GeSiO₄ (Cmmm), Ga substituting for Si, 1 out of 4 by PBEsol -> cell length a 6.158 Å, b lattice parameter 6.160 Å, c 2.822 Å, ⟨d⟩ from the doped site to its 6 NNs 1.939 Å, relative change in volume per atom 3.471 %
TaMoS₄ (P6̄m2), As substituting for S (next to 3 Mo), 1 out of 16 by PBE (remark: doubtful) -> electronic DOS in a window of about ±0.4 eV centered on the Fermi energy 0.461 states/eV per atom
Mg₃PAs (Pm), Ag substituting for Mg (site 2 of 3), 1 out of 18 by PBEsol -> calculated widest band gap in the vicinity of the Fermi level 0.747 eV, calculated occupied-unoccupied gap 0.000 eV
GeSi₃ (C2/m) by LDA -> calculated widest band gap in the vicinity of the Fermi level 0.420 eV, calculated occupied-unoccupied gap 0.420 eV
TiMo₂ (Fmmm), (010) slab, 11.4 Å thick film by PBE -> γ_surf 2.40 J m-2
MgCd₄Se₅ (I4̄m2), (100) slab, 6.4 Å thick film by PBE+D3(BJ) -> E_vac − E_CBM 3.71 eV
GeBiSbSe4 (R3m), sheet, 2 layers by rev-vdW-DF2 -> average nearest-neighbour interatomic distance 2.811 Å, z_max − z_min of the atomic positions 23.70 Å, average layer spacing d_avg 13.16 Å
TaWMo (Fmm2) by PET-OMat-S (machine-learned potential) -> volume per atom 16.6 Å3/atom
K₃GaP₂ (C2/c), (110) slab, 7.3 Å thick film by HSE06@PBE -> calculated minimum direct band gap 1.861 eV
Al5P2As3 (Cm) by PET-OMAD-S (machine-learned potential) -> formation energy per atom -0.48 eV atom⁻¹
CsAuO (I4/mmm), F substituting for O, doped with 8.33% fluorine by PBEsol -> total spin moment ms of the cell 1 μ_B, largest atomic spin magnetic moment 0.136 μ_B
ScAu₃ (P6₃/mmc) by MS2 -> electronic DOS in a window of about ±0.4 eV centered on the Fermi energy 0.486 states/eV per atom
WSSe (R3m), 2D form, 2-layer by PBE+D3(BJ) (remark: doubtful) -> E_vac − E_CBM 3.27 eV
alpha-Fe2O3 (R-3c), (0001) surface, 8.8 Å film by r2SCAN (remark: doubtful: the cells may be in different spin or electronic states, so their differences needn't come from the stated change) -> net magnetization 1.60 μ_B/atom
chalcopyrite AgGaS₂ (I4̄2d) by SCAN -> calculated minimum direct band gap 1.455 eV; vs experiment: band gap = 2.65 eV
CoNiSi₂ (Pmm2), (110) slab, 6.5 Å thick film by LDA -> work function φ 4.97 eV
Ag (Fm-3m), (111) surface, 21.5 Å film by LDA -> electronic DOS in a window of about ±0.2 eV centered on the Fermi energy 0.293 states/eV per atom
PdNiAg2 (Pmmm), (110) surface, 4.6 Å film by PBE -> work function φ 4.86 eV
W₄Se₅Te₃ (P3m1), Sb substituting for Te (site 2 of 3), 1 out of 9 by PBE+D3(BJ) -> cell length a 3.351 Å, c 26.18 Å, ⟨d⟩ from the doped site to its 3 NNs 2.773 Å, relative change in volume per atom -0.475 %
cuprite Cu₂O, (111) slab, 5.0 Å thick film by HSE03 -> calculated minimum direct band gap 1.764 eV; vs experiment: bulk Cu2O (Pn-3m): band gap = 2.16 eV
Ni2Al5 (P63/mmc), Co substituting for Ni (9-fold site), 1 in 8 by SevenNet-l3i5 (machine-learned potential) -> substitution energy -0.18 eV
BiSbSe₂Te (R3m), 2D form, 1-layer by optB88-vdW -> calculated minimum direct band gap 1.268 eV; vs experiment: bulk BiSbSe2Te (alloy, R-3m): band gap = 0.26 eV (5 K, onset of infrared transmittance)
TaNbMo₃ (R3m), (112̄0) slab, 4.5 Å thick film by PBE -> average nearest-neighbour interatomic distance 2.575 Å, extent of the slab's atomic coordinates along the surface normal 2.231 Å, closest atom–atom distance 2.501 Å
Ge₄InBiSb₂Te₁₀ (Pm) by PBE (remark: doubtful: the cell and its end members may not have kept one structure) -> energy of mixing ΔE_mix (reference states: Ge₂BiSbTe₅ and Ge₂InSbTe₅, both in space group Cm) 2.186 meV/atom